| formula | symmetry | system | theory | calculated smallest direct gap [eV] | measured |
|---|---|---|---|---|---|
| PbP | - | sheet | rev-vdW-DF2 | 0.574 | - |
| ZnIn2Se4 | I-4 | +2.25% biaxial strain in the (001) plane, other dimensions held | HSE06 | 1.911 | unstrained ZnIn2Se4 (thiogallate, I-4): smallest direct gap 1.82 eV (300 K, optical) |
| PbSi7C8 | R3m | +1% biaxial strain in the (0001) plane, other dimensions held | GFN1-xTB (tight binding) | 2.460 | - |
| Y2ScInN4 | I4/mmm | -2% biaxial strain in the (110) plane | PBE0 | 2.264 | - |
| ScGe2SbTe5 | P3m1 | - | LDA (VWN) | 0.440 | - |
| matlockite-type SrFCl | - | - | GW (G0W0 from PBE) | 8.669 | - |
| ScInO3 | R3c | +1% biaxial strain in the (10-10) plane | HSEsol | 4.263 | - |
| Sn2S3Se | P3m1 | - | GW (G0W0 from LDA) | 1.477 | - |
| Na6LiAgS4 | C2/m | +2% biaxial strain in the (010) plane, other dimensions held | PBE | 2.560 | - |
| K2As4S7 | C2/c | - | HSE06@PBE | 2.708 | - |
| monoclinic ZrO2 | P21/c | - | rSCAN | 4.148 | smallest direct gap 5.3 eV (monoclinic, electron energy loss spectroscopy) |
| Ca2ZrTiO6 | P4/mmm | - | PBE | 1.949 | - |